| Formula | Space group | Case | Method | Remark | Result | experimental value |
|---|---|---|---|---|---|---|
| NaBa4Be2Zr2B6O18Cl3 | P42nm | - | DFT (PBEsol) | - | magnetic moment 0.00 μB/atom | - |
| Pb4Sn2TaAsO13 | P21 | (10-1)-oriented surface | DFT (r2SCAN) | - | surface energy 0.74 J/m2 | - |
| Mg2AlO2(BO3) | P2/m | - | DFT (r2SCAN) | - | formation energy -2.95 eV/atom | - |
| Mn7RuO16 | Cmmm | - | r2SCAN+U | - | volume 9.4 Å³/atom | - |
| Cs4Pb3Ge | P-43n | - | r2SCAN+rVV10 | - | bulk modulus 12 GPa | - |
| PbBi2Se4 | R-3m | spin-restricted | r2SCAN+rVV10 | - | volume 29.0 Å³/atom | - |
| Pt2IrTeSe5 | Cm | - | DFT (r2SCAN) | - | density 9.41 g/cm³; energy above competing phases 19 meV/atom; cohesive energy 4.13 eV/atom; states at Fermi level 0.20 per eV per atom | - |
| MgZnC | F-43m | - | DFT (r2SCAN) | - | magnetic moment 0.00 μB/atom | - |
| Hf7SiO16 | P1 | - | r2SCAN+rVV10 | - | shear modulus 76 GPa; Young's modulus 201 GPa | - |
| Ti3Nb3SbTe13 | R3m | temperature: 600, bands: hse06, carriers: holes, doping: 21 | perturbation theory (r2SCAN) | - | electronic permittivity, as AMSET was given it 24.4 | - |
| Gd2Y2O4TeF2 | I4/mmm | - | Meep, on r2SCAN with the gap of HSE06 | - | wire-grid extinction ratio at 193 nm 50.2 dB; wire-grid transmittance at 193 nm 28 % | - |
| In2SeS2 | R-3m | - | r2SCAN+rVV10 | - | volume 23.3 Å³/atom | - |
| Li2Ca4SbAsO2 | P4/mmm | - | r2SCAN+rVV10 | - | density 3.59 g/cm³; energy above competing phases 50 meV/atom; cohesive energy 4.33 eV/atom | - |
| sodium manganese trifluoride (NaMnF3) | Pnma | - | r2SCAN+U | - | volume 12.6 Å³/atom | volume 12.76 Å³/atom (diffraction) |
| Tl2NiMnO6 | P21/c | (112)-oriented surface | r2SCAN+U | - | ionization potential 6.28 eV | - |
| Y3Ta3OsIr4PtSb6 | P-62m | - | r2SCAN, with independent particles | - | film's extinction coefficient k at 365 nm 2.63; film's refractive index n at 365 nm 3.44 | - |
| Ca3ThTl2Pb6 | P-3m1 | - | r2SCAN+rVV10 | - | magnetic moment 0.00 μB/atom | - |
| Mo3C2 | Pmn21 | - | DFT (r2SCAN) | - | bulk modulus 311 GPa | - |
| Ba11Cd6Sb12 | C2/m | - | r2SCAN+rVV10 | - | formation energy -1.04 eV/atom | - |
| BaZn3O4 | Cmc21 | - | DFT (r2SCAN) | without LO-TO splitting | highest zone-center phonon 646 cm-1 | - |
| LaLu2Si6N11 | P4bm | - | DFT (r2SCAN) | - | volume 12.2 Å³/atom | - |
| RbVCl6 | C2/c | (111)-oriented surface | r2SCAN+rVV10 | - | ionization potential 7.45 eV | - |
| ordered Hf2In0.5Ga0.5C | P-6m2 | - | DFT (PBEsol) | - | bulk modulus 145 GPa | - |
| Mg2HgCdZn2As4 | I41cd | (001) surface | DFT (r2SCAN) | - | surface energy 0.50 J/m2 | - |